According to r2SCAN meta-GGA, Ag4 Au2 Nb1 Se8 Ta1 (space group P-4m2, tetragonal) has a volume of 29 Å³/atom.

According to r2SCAN meta-GGA, Al1 B2 Ga1 P4 (space group Pm, monoclinic) (ε_biax = -2.4% in the (100) plane) has a calculated band gap Eg of 0.5 eV.

According to HSE06 hybrid DFT, Cs1 K1 Te1 (space group P4/nmm, tetragonal) has a calculated band gap Eg of 2.7 eV.

At the DFT (PBEsol) level, Mg1 Sn1 Te2 (space group P3m1, trigonal) (remark: without LO-TO splitting) shows a highest-frequency Γ mode without LO–TO splitting of 245 1/cm.

At the SCAN+rVV10 level, Ba1 Ga2 Ge2 La1 (space group P-3m1, trigonal) shows a density of states within about 0.2 eV of the Fermi energy of 0.436 states/eV per atom.

At the HSE06 hybrid DFT level, Ga1 Hf1 Rh2 (space group Immm, orthorhombic) shows a volume of 15 Å³/atom.

According to r2SCAN meta-GGA, Al1 V4 Zn5 (space group P1, triclinic) (remark: doubtful: the cells may differ in a second way, such as a distortion that only some of them made, so their differences needn't come from the stated change) has a maximum zone-centre vibrational frequency of the computational cell of 344.8 1/cm.

At the HSEsol level, BaCu3 (space group R-3m) (on the lattice of BaPt3) shows a calculated band gap Eg of 0.0 eV.

According to PET-OMAD-S (machine-learned potential), MgZnO2 (space group Pmmn) has a volume of 10 Å³/atom.

According to HSE06 hybrid DFT, Au1 Li1 O2 (space group Cmcm, orthorhombic) has an enthalpy of formation of -0.7 eV/atom.

At the HSE06 hybrid DFT level, Ir (space group I4/mmm, tetragonal) shows a volume of 15 Å³/atom. When Ir (Fm-3m) is measured, the volume is 14.15 Å³/atom (diffraction).

At the PET-MAD-S 1.6 (machine-learned potential) level, As1 Ga4 P2 Sb1 (space group Pmm2, orthorhombic) shows a volume of 23 Å³/atom.

According to r²SCAN+SOC, CaMg2Pt3 (space group P4/mmm) has a volume of 17 Å³/atom.

According to vdW-DF-C09, I6 Mg1 Rb1 Sb1 (space group P312, trigonal) (under 8 GPa pressure) has a wavenumber of the lowest-lying optical phonon at the Brillouin zone centre (negative if imaginary) of -51.20 1/cm.

According to HSE06 hybrid DFT, In3 Na1 P2 Te2 (space group P-4m2, tetragonal) has a volume of 31 Å³/atom.

According to HSE06 hybrid DFT, NaBiHf2O6 (space group Imm2) (-2% uniaxial strain along [001]) has a volume of 13 Å³/atom.

At the HSE06 hybrid DFT level, C1 N2 Si1 (space group Pmn21, orthorhombic) (ε_biax = +2% in the (001) plane) shows a calculated smallest valence-to-conduction band gap at the same k-point of 3.294 eV.

According to PET-OMat-S+D3(BJ) (machine-learned potential), Cu1 P3 Si2 (space group Imm2, orthorhombic) (remark: without LO-TO splitting) has a highest-frequency Γ mode without LO–TO splitting of 532 1/cm.

At the HISS level, MnZnSi (space group P4/nmm) (remark: not the ground state; doubtful) shows a bulk modulus of 73 GPa.

At the optB88-vdW level, Ba1 Cu1 Lu1 Se3 (space group Cmcm, orthorhombic) (remark: doubtful: it includes the strain energy of another functional's geometry) shows an enthalpy of formation of -1.6 eV/atom.

According to MACE-MPA-0+D3(BJ) (machine-learned potential), Na2 P1 Rb1 (space group Fm-3m, cubic) has a wavenumber of the lowest-lying optical phonon at the Brillouin zone centre (negative if imaginary) of 114.8 1/cm.

According to HSE06 hybrid DFT, Ag4 Al1 Ti1 (space group Cmmm, orthorhombic) has a density of states within about 0.2 eV of the Fermi energy of 0.304 states/eV per atom.

According to DFT (PBEsol), As1 Na1 O4 Zn1 (space group I-4, tetragonal) has a Hill shear modulus of 16.17 GPa, an aggregate Young's modulus Y (VRH) of 41.96 GPa, a single-crystal elastic constant C11 of 69.67 GPa, a single-crystal elastic constant C12 of 31.43 GPa and a single-crystal elastic constant C13 of 31.10 GPa.

At the r2SCAN meta-GGA level, gamma-TiAl (space group P4/mmm) shows a volume of 16 Å³/atom.